First-principles data

At the r²SCAN+D3(BJ) level, monoclinic C18Br2F10N2S2 (P21/c) (pressure: 4 GPa) shows an atomic volume of 11.8 Å³ per atom. Experiment gives C18Br2F10N2S2 (P21/c) at ambient pressure a volume of 14.10 Å³/atom (110 K, diffraction).
According to rVV10, rhombohedral Sb2Se2Te (R3m) has an atomic volume of 30.1 Å³ per atom. Experimentally, it has a volume of 28.79 Å³/atom (diffraction).
At the SCAN+rVV10 level, AuAg (R-3m) shows an atomic volume of 16.8 Å³ per atom.
At the DFT (PBEsol) level, hexagonal Rh4Co5Ni (P-6m2) (uniaxially strained by +1% along [11-20]) shows an atomic volume of 11.9 Å³ per atom.
According to AM05, tetragonal LiHg2AlSe4 (I-4) has an atomic volume of 25.9 Å³ per atom.
According to DFT (PBEsol), AuInOSe (P4mm) has an atomic volume of 18.0 Å³ per atom.
At the DFT (PBEsol) level, triclinic GaAlSTeSe (P1) (P1 configuration, 43% heteroatomic pairs) shows an atomic volume of 26.0 Å³ per atom.
According to WC, C15 ZrMo2 (Fd-3m) has an atomic volume of 17.9 Å³ per atom. Experimentally, it has a volume of 18.20 Å³/atom (diffraction).
According to r2SCAN meta-GGA, cubic AgPdSn (F-43m) has an atomic volume of 20.7 Å³ per atom.
According to MACE-MPA-0 (machine-learned potential), PdAuSb2 (P-3m1) (at 1 GPa) has an atomic volume of 22.5 Å³ per atom.
At the N12 level, monoclinic MgZn3S3Se (Cm) shows an atomic volume of 20.7 Å³ per atom.
At the r²SCAN+rVV10 level, NbW2Se4Te2 (P3m1) shows an atomic volume of 23.3 Å³ per atom.
According to HSE06+D3, monoclinic C5H11NO5 (Cc) (pressure: 2 GPa) has an atomic volume of 7.5 Å³ per atom. Experiment gives C5H11NO5 (Cc) at ambient pressure a volume of 8.36 Å³/atom (122 K, diffraction).
According to HSE06 hybrid DFT, rhombohedral KAsSeTe (R3m) has an atomic volume of 28.9 Å³ per atom.
According to HSE06 hybrid DFT, delafossite ScCuO2 (R-3m) has an atomic volume of 12.9 Å³ per atom. Experiment gives it a volume of 12.75 Å³/atom (diffraction).
At the r2SCAN meta-GGA level, rhombohedral Mg3CuO4 (R-3m) shows an atomic volume of 9.3 Å³ per atom.